[AFQMC] cubic strontium metagermanate, on the r2SCAN structure (remark: in a supercell of 10 atoms, carried to the infinite crystal by the RPA): cell volume per atom = 11.0 Å3/atom [experiment: SrGeO3 (C2/c): volume = 15.91 Å³/atom (293 K, diffraction)]
[r2SCAN] Sr2Si5N8 (Pmn21, orthorhombic): cell length a = 5.707 angstrom, b = 6.834 angstrom, c = 9.331 angstrom
[rev-vdW-DF2] InSb2S4Cl (C2/m, monoclinic): theoretical min. direct gap = 1.54 eV [experiment: band gap = 1.8 eV (UV-vis diffuse reflectance)]
[r2SCAN+D3] BST 50/50 (BaSrTi2O6) (Fm-3m, cubic): formation enthalpy = -3.47 eV atom⁻¹
[r2SCAN] half-Heusler LiCdP (F-43m, cubic): cell volume per atom = 18.9 Å3/atom
[vdW-DF2] LaAuSb2 (P4/nmm): cell volume per atom = 29.7 Å3/atom [experiment: volume = 25.66 Å³/atom (diffraction)]
[HSE06] Pd2In3 (P-3m1): cell volume per atom = 20.1 Å3/atom
[optB88-vdW] PbFeO(BO3) (Pnma, orthorhombic): elastic stiffness coefficient c33 = 146 GPa, elastic stiffness coefficient c44 = 65.0 GPa, elastic stiffness coefficient c66 = 31.2 GPa
[r2SCAN] rock-salt ytterbium(II) sulfide: polycrystalline shear modulus G = 56.0 GPa, effective isotropic Young modulus Y = 133 GPa, polycrystalline Poisson's ratio ν = 0.184, elastic stiffness coefficient c11 = 182 GPa, elastic stiffness coefficient c12 = 13.6 GPa, elastic stiffness coefficient c13 = 13.6 GPa
[optB88-vdW] jadarite NaLiHSiB3O8: bulk modulus K = 59 GPa
[B3LYP] InAlP2 (I-42d, tetragonal), on the r2SCAN structure: theoretical band gap = 2.95 eV [experiment: Al0.5In0.5P (alloy, F-43m): smallest direct gap = 2.61 eV (film, 6e+17 carriers per cm³, p-type cladding layer in laser structure, photoreflectance)]
[CAM-B3LYP] cubic boron monoarsenide, on the r2SCAN structure: theoretical min. direct gap = 6.82 eV [experiment: smallest direct gap = 4.12 eV (298 K, ellipsometry)]
[rev-vdW-DF2] alunite (KAl3(SO4)2(OH)6): formation enthalpy = -1.93 eV atom⁻¹ [experiment: formation enthalpy = -5169.8 kJ/mol (alunite, 298 K, synthetic, almost stoichiometric)]
[r2SCAN+D3] barium zinc fluoride (BaZnF4) (Cmc21, orthorhombic): cell volume per atom = 14.6 Å3/atom [experiment: volume = 14.81 Å³/atom (100 K, diffraction)]
[optB88-vdW] Ba6SbB3S12 (P21/c): cell length a = 12.929 angstrom, b = 21.144 angstrom, c = 8.408 angstrom, β angle = 101.64 °
[r2SCAN+rVV10] Cu3CdTi4O12 (Im-3, cubic): formation enthalpy = -2.39 eV atom⁻¹